DFT results

We ran SevenNet-0 (machine-learned potential) on In5PAs2Sb2 (space group R3m) and found that its mean atomic volume is 31.6 Å3/atom.

When SnMgS2 (space group P-6m2) is calculated with rev-vdW-DF2, the mean atomic volume is 29.3 Å3/atom.

When rock-salt NbC (space group Fm3̄m, no. 225) ((001) in-plane biaxial strain of +0.8%) is calculated with DFT-PBE, the mean atomic volume is 11.4 Å3/atom. Measurements on unstrained NbC (Fm-3m) find a volume of 11.16 Å³/atom (diffraction).

When Co₅Pd (space group Amm2, no. 38) ((001) in-plane biaxial strain of -1.5%) is calculated with PET-OMat-S (machine-learned potential), the mean atomic volume is 11.5 Å3/atom.

When Pb₄SeTe₃ (space group R3̄m, no. 166) (+3% [112̄0] uniaxial strain) is calculated with rev-vdW-DF2, the mean atomic volume is 34.6 Å3/atom.

When Sc₃Si₂N₃O₄ (space group I4̄m2, no. 119) is calculated with DFT-r2SCAN, the mean atomic volume is 9.5 Å3/atom.

We ran DFT-PBE on TiHfCN (space group P4/mmm, no. 123) ((001) in-plane biaxial strain of +0.75%) and found that its mean atomic volume is 11.2 Å3/atom.

When WHfSi₂O₈ (space group Imm2, no. 44) ((001) in-plane biaxial strain of +2%) is calculated with DFT-r2SCAN, the mean atomic volume is 10.1 Å3/atom.

We ran DFT-PBEsol on Mg2CdZnO4 (space group Pm) (+1% biaxial strain in the (001) plane) and found that its mean atomic volume is 13.0 Å3/atom.

When In2NP (space group P3m1) (+1.6% biaxial strain in the (10-10) plane) is calculated with DFT-r2SCAN, the mean atomic volume is 20.7 Å3/atom.

When Au₂ZnSiS₄ (space group I4̄2m, no. 121) is calculated with DFT-PBEsol, the mean atomic volume is 20.0 Å3/atom.

We ran DFT-PBEsol on WCrS₆ (space group P4/mmm, no. 123) and found that its mean atomic volume is 23.6 Å3/atom.

We ran GFN1-xTB (tight binding) on SnSi₄C₅ (space group P3m1, no. 156) and found that its mean atomic volume is 11.7 Å3/atom.

We ran PBE+D3(BJ) on WSTe (space group R3m, no. 160) (at a pressure of 2 GPa) and found that its mean atomic volume is 19.9 Å3/atom.

We ran DFT-PBE on La2O2Te (space group I4/mmm) and found that its mean atomic volume is 22.6 Å3/atom. Measurements on La2O2Te (I4/mmm) find a volume of 22.13 Å³/atom (diffraction).

We ran PET-OMAD-S (machine-learned potential) on CoNiGeSi (space group Pmc2₁, no. 26) and found that its mean atomic volume is 12.2 Å3/atom.

When cubic perovskite CsCdF₃ ((111) in-plane biaxial strain of +1%) is calculated with DFT-PBEsol, the mean atomic volume is 17.9 Å3/atom.

We ran DFT-PBE on TeO3 (space group R-3c) (remark: doubtful) and found that its mean atomic volume is 12.2 Å3/atom. Experiment gives TeO3 (R-3c) a volume of 11.27 Å³/atom (diffraction).

We ran DFT-PBE on B2 MgAg and found that its mean atomic volume is 18.5 Å3/atom. In the lab, it shows a volume of 18.00 Å³/atom (diffraction).

When Li₇Mg (space group P6̄m2, no. 187) ((0001) in-plane biaxial strain of +1.6%) is calculated with MEAM (force field), the mean atomic volume is 21.1 Å3/atom.

We ran optB88-vdW on Sr₂ZrRuO₆ (space group P4/mbm, no. 127) and found that its mean atomic volume is 13.2 Å3/atom.

When GaBNP (space group P3m1, no. 156) is calculated with rev-vdW-DF2, the mean atomic volume is 13.0 Å3/atom.

When SrPbBr4 (space group P4/nmm) is calculated with r2SCAN+D3(BJ), the mean atomic volume is 32.0 Å3/atom.

We ran SevenNet-0 (machine-learned potential) on Ba₂ZrTiO₆ (space group Fm3̄m, no. 225) (starting from the Fm-3m structure) and found that its mean atomic volume is 14.2 Å3/atom.